Compound & Symmetry & Theory & Atomic volume [Å^3/atom] & experiment \\
\hline
rhombohedral FrLuS$_2$ & R$\bar{3}$m, #166 & DFT-HSE06 & 28.8 & - \\
hexagonal VNi$_3$ & P6$_3$/mmc, #194 & DFT-HSE06 & 10.8 & VNi3 (I4/mmm): volume = 11.14 Å³/atom (diffraction) \\
LaPt4Ni & P6/mmm & WC & 17.5 & - \\
monoclinic Y$_5$ScN$_6$ & C2/m, #12 & DFT-r2SCAN & 14.2 & - \\
Sc4CP2 & Pbam & DFT-r2SCAN & 17.9 & - \\
Fe5AlSi4 & P4/mmm & PET-OMat-S (machine-learned potential) & 10.7 & - \\
monoclinic ordered Hg$_{0.25}$Zn$_{0.75}$S$_{0.75}$Se$_{0.25}$ & Cm, #8 & Stillinger-Weber (force field) & 21.7 & - \\
orthorhombic Ag$_2$TlAsS$_4$ & I222, #23 & DFT-PBEsol & 22.6 & - \\
monoclinic Ba$_3$Zn$_2$NiO$_6$ & C2, #5 & PET-OMat-S+D3(BJ) (machine-learned potential) & 17.1 & - \\
monoclinic Ca$_2$Sc$_2$AlSe$_6$ & C2/m, #12 & DFT-PBEsol & 23.4 & - \\
orthorhombic SrCuO$_2$ & Cmmm, #65 & DFT-PBEsol & 12.9 & - \\
rhombohedral Y$_3$ScO$_6$ & R$\bar{3}$, #148 & LAK & 14.5 & - \\